Crystal & Symmetry & Case & experimental value & Method & Result \\
\hline
cubic perovskite O$_3$SrTi & - & - & shear modulus = 115 GPa, Young's modulus = 285 GPa, C11 = 318 GPa (cubic, single crystal, 298 K), C12 = 100.64 GPa (cubic, single crystal, 298 K), C44 = 122 GPa (cubic perovskite) & PBE & G$_{Hill}$ 108.7 GPa; Young's modulus (Voigt–Reuss–Hill average) 268.7 GPa; second-order elastic constant C$_{11}$ 312.8 GPa; second-order elastic constant C$_{12}$ 97.77 GPa; second-order elastic constant C$_{44}$ 109.5 GPa \\
SC16 AlAs & - & - & AlAs (F-43m): shear modulus = 44 GPa, Young's modulus = 116 GPa & LDA & G$_{Hill}$ 45.43 GPa; Young's modulus (Voigt–Reuss–Hill average) 113.0 GPa; second-order elastic constant C$_{11}$ 131.1 GPa; second-order elastic constant C$_{12}$ 44.81 GPa; second-order elastic constant C$_{44}$ 47.03 GPa \\
N$_5$Sc$_4$Y & I4/mmm, tetragonal & - & - & PET-MAD-S 1.6+D3(BJ) (machine-learned potential) & G$_{Hill}$ 158.3 GPa; Young's modulus (Voigt–Reuss–Hill average) 369.4 GPa; second-order elastic constant C$_{11}$ 392.8 GPa; second-order elastic constant C$_{12}$ 85.28 GPa; second-order elastic constant C$_{13}$ 76.32 GPa; second-order elastic constant C$_{33}$ 401.2 GPa \\
HfP$_2$Zn & R3m, rhombohedral & - & - & PET-MAD-S 1.6 (machine-learned potential) & G$_{Hill}$ 17.90 GPa; Young's modulus (Voigt–Reuss–Hill average) 49.49 GPa; second-order elastic constant C$_{11}$ 110.8 GPa; second-order elastic constant C$_{12}$ 56.38 GPa; second-order elastic constant C$_{13}$ 48.27 GPa; second-order elastic constant C$_{33}$ 104.3 GPa \\
Cd$_4$HgSe$_2$Te$_3$ & Imm2, orthorhombic & - & - & PET-OMAD-S (machine-learned potential) & G$_{Hill}$ 13.92 GPa; Young's modulus (Voigt–Reuss–Hill average) 37.80 GPa; Hill-averaged Poisson ratio 0.358; v$_L$ (polycrystal) 3.181 km s⁻¹; aggregate shear-wave velocity V$_S$ 1.495 km s⁻¹; θ$_D$ from elastic constants 158.2 K \\
K$_2$O$_6$TaV & P4/mmm, tetragonal & - & - & PET-MAD-S 1.6 (machine-learned potential) & G$_{Hill}$ 129.5 GPa; Young's modulus (Voigt–Reuss–Hill average) 315.7 GPa; second-order elastic constant C$_{11}$ 403.6 GPa; second-order elastic constant C$_{12}$ 83.78 GPa; second-order elastic constant C$_{13}$ 78.88 GPa; second-order elastic constant C$_{33}$ 391.6 GPa \\
LaS$_6$Ti$_2$Y & Fm$\bar{3}$m, cubic & - & - & SevenNet-0 (machine-learned potential) & G$_{Hill}$ 28.17 GPa; Young's modulus (Voigt–Reuss–Hill average) 77.67 GPa; second-order elastic constant C$_{11}$ 191.6 GPa; second-order elastic constant C$_{12}$ 63.99 GPa; second-order elastic constant C$_{44}$ 15.11 GPa \\
ScGa2AlO6 & R3 & on the lattice of ScIn2AlO6 & - & PBE & G$_{Hill}$ 49.04 GPa; Young's modulus (Voigt–Reuss–Hill average) 128.8 GPa; second-order elastic constant C$_{11}$ 217.7 GPa; second-order elastic constant C$_{12}$ 99.99 GPa; second-order elastic constant C$_{13}$ 58.77 GPa \\